First-principles data

Formula  Symmetry  Case  Functional  Remark  Result  measured
Pb4SSeTe2  Pmm2  -  optB86b-vdW  doubtful: it includes the strain energy of another functional's geometry  E_form -0.48 eV/atom  -
ZnCd3O4  P-43m  -  r2SCAN+D4  doubtful: it includes the strain energy of another functional's geometry  E_form -1.30 eV/atom  -
Co2PtPd  Pmmm  -  SevenNet-0 (machine-learned potential)  -  incompressibility 190 GPa  -
Co3MnSiO7  P6_3  -  r2SCAN  -  largest single-site spin moment (m_max) 2.730 Bohr magnetons  -
CoTi  Pm-3m  -  revPBE  -  net spin moment 0.40 μB/atom  -
IrMn  P4/mmm  -  LDA  doubtful  net spin moment 0.35 μB/atom  -
tetradymite-type Sb2SeTe2  -  under biaxial strain of -0.8% in the (0001) plane  PET-OMAD-S+D3(BJ) (machine-learned potential)  without LO-TO splitting  top zone-centre optical mode 179 cm⁻¹  unstrained Sb2SeTe2 (rhombohedral tetradymite-type, R-3m): highest zone-centre phonon = 168 cm⁻¹ (300 K, polarised micro-Raman)
ordered CdSe0.375Te0.625  Pm  Pm chemical order, 50% hetero-pairs  MACE-MPA-0 (machine-learned potential)  -  E_form -0.54 eV/atom  -
PtIrSi  F-43m  -  MACE-MPA-0 (machine-learned potential)  -  incompressibility 233 GPa  -
VPtS2Se2  -  ultrathin sheet  LDA  -  net spin moment 0.17 μB/atom  -
Rb2V2CrO7  P-42_1m  -  PBE+U  -  largest single-site spin moment (m_max) 3.640 Bohr magnetons  -
Ni8Ge3Si5  Cm  -0.8% uniaxial strain along [010]  PBEsol  -  unit-cell parameter a 11.26 Å; length of lattice vector b 6.670 Å; cell parameter along the c axis 5.236 Å; density 6.991 g/cc; avg. NN distance rNN 2.286 Å; shortest Si nearest-neighbour distance 2.262 Å  -
cobalt monoaluminide  P-6m2  -  PBE  -  net spin moment 0.32 μB/atom  -
ordered CdSe0.5Te0.5  P3m1  -  PBE  -  computed direct band gap 0.236 eV  -
L10 FeNi  P4/mmm  -  EAM (force field)  -  wavenumber of the lowest-lying optical phonon at the Brillouin zone centre (negative if imaginary) 376.4 cm⁻¹  -
HfSSe  P3m1  -  GLLB-SC  -  computed band gap 1.30 eV  -
Al3SbAs2  P3m1  under biaxial strain of -1.5% in the (0001) plane  B3PW91  -  computed direct band gap 1.791 eV  -
WSeTe  -  ultrathin sheet, ε = +2.25% along the shortest lattice translation, zero transverse strain  LDA  doubtful  conduction band minimum below the vacuum level 4.19 eV  -
YAg2  I4/mmm  +1.5% [110]/[001] shear strain  PBE  -  density of states within about 0.2 eV of the Fermi energy 0.428 states/eV per atom; mean carrier speed at the Fermi energy 5.565 10⁵ m/s; energy difference ΔE with respect to the unstrained lattice 0.415 meV atom⁻¹; shear stress τ 0.432 GPa  -
LiOsCa2O6  Fm-3m  under 12 GPa pressure  PBE  -  mean atomic volume 10.5 Å³/atom  -
51R-SiC  R3m  -0.8% biaxial strain in the (0001) plane  PET-OMat-S (machine-learned potential)  -  mean atomic volume 10.3 Å³/atom  unstrained SiC (51-layer polytype, R3m): volume = 10.34 Å³/atom (diffraction)
Hf2N2S  P6_3/mmc  -  r2SCAN  -  wavenumber of the lowest-lying optical phonon at the Brillouin zone centre (negative if imaginary) 51.09 cm⁻¹; orientationally averaged electronic relative permittivity εr,∞ 7.927; directionally averaged long-wavelength refractive index 2.815  -
ordered GeSe0.8Te0.2  C2/m  -  r2SCAN  -  shortest Ge nearest-neighbour distance 2.689 Å  -
titanium nitride bromide  -  ultrathin sheet  HSE06  -  computed band gap 1.55 eV  -
molybdenum(IV) telluride  -  ultrathin sheet, in-plane εxx = εyy = +0.5%  MS2  -  conduction band minimum below the vacuum level 3.83 eV  -
CuHgI4  P-4m2  -  r2SCAN+rVV10  -  mean atomic volume 35.9 Å³/atom  -
Ge5Si2C3  Cm  at 12 GPa  r2SCAN  -  maximum first-shell Ge–neighbour separation r_max 2.783 Å; volume change -8.554 %  -
Ni2HfTiO6  R3  under biaxial strain of -1.6% in the (0001) plane  LDA+U  -  net spin moment 0.40 μB/atom  -
La2RuAlO6  P4/mmm  -  MACE-MPA-0 (machine-learned potential)  -  mean atomic volume 11.9 Å³/atom  -
ordered MgSe0.25Te0.75  Pm  -  PBEsol  without LO-TO splitting  top zone-centre optical mode 282 cm⁻¹  -
Hf2Al3C4  P63/mmc  -  PBEsol  -  E_form -0.55 eV/atom  -
Sn3GeSi2  P3m1  under biaxial strain of -0.5% in the (10-10) plane  PBE  -  energy difference ΔE with respect to the unstrained lattice 0.579 meV atom⁻¹; mean in-plane normal stress in the tension-positive convention -0.560 GPa  -